According to rVV10, 2H-SnS2 (space group P-3m1) has a cell volume per atom of 23.6 A^3/atom. At the PET-OMat-S (machine-learned potential) level, MgSc2Pd3 (space group P4/mmm) shows a lowest zone-center optical phonon frequency (negative if imaginary) of 78.29 1/cm. According to r²SCAN+rVV10, Ca2ZnNiRu (space group Cm) has a cell volume per atom of 19.6 A^3/atom. At the TASK level, Cd2Mg3S2Te3 (space group R3m) (-1% biaxial strain in the (0001) plane) shows a theoretical minimum direct band gap of 1.979 eV. At the HSE03 level, TiMoC2 (space group R3m) shows a density of states within about 0.2 eV of the Fermi energy of 0.041 states/eV per atom. At the rev-vdW-DF2 level, Ga4AlP2Sb3 (space group Cm) shows a reciprocal of the direction-averaged inverse hole effective mass of 0.091 m_0. At the HSE level, InLaTe2 (space group R3m) shows a cell volume per atom of 38.1 A^3/atom. At the r²SCAN level, La2TeSeO6F2 (space group P1) shows a static dielectric constant of 8.8. At the GGA-PBEsol level, In4S5Te (space group C2/m) shows a lowest zone-center optical phonon frequency (negative if imaginary) of -44.69 1/cm. According to HISS, Bi2O2Se (space group I4/mmm) (+1% biaxial strain in the (100) plane) has a theoretical minimum direct band gap of 2.455 eV, an energy difference ΔE with respect to the unstrained lattice of 1.802 meV atom⁻¹ and an average in-plane normal stress (+ tensile, − compressive) of 1.577 GPa. At the GGA-PBEsol level, VMo2 (space group Cmcm) shows a density of states within about 0.2 eV of the Fermi energy of 0.557 states/eV per atom, a G_Hill of 107.4 GPa, an E_Hill of 282.6 GPa, a direction-averaged ω_p of 7.270 eV, a ρ × λ (directional average) of 6.945 10⁻¹⁶ Ω m² and a VRH Poisson's ratio of 0.316. According to PET-OMAD-S (machine-learned potential), Fe (space group Fm-3m) (at 2.5 GPa) has a G_Hill of 204.0 GPa, an E_Hill of 503.3 GPa, a single-crystal elastic constant C11 of 513.3 GPa, a single-crystal elastic constant C12 of 215.2 GPa, a single-crystal elastic constant C44 of 251.8 GPa and a VRH Poisson's ratio of 0.233. Experimentally, Fe (Im-3m) at ambient pressure has a shear modulus of 82 GPa (polycrystal, electrolytic), a Young's modulus of 206 GPa (commercially pure) and a Poisson's ratio of 0.29 (polycrystal, 295 K).